DFT results

- YGa2 (P6/mmm): DFT-r2SCAN V/N 20.8 Å³/atom; vs experimental value: volume 21.10 Å³/atom (diffraction)
- Pb8Te (R-3m): DFT-r2SCAN V/N 31.2 Å³/atom
- BiIn2Se4I (Pnma): r2SCAN+rVV10 V/N 29.6 Å³/atom
- Dy2Nb3Si4 (P2_1/c): DFT-r2SCAN V/N 17.9 Å³/atom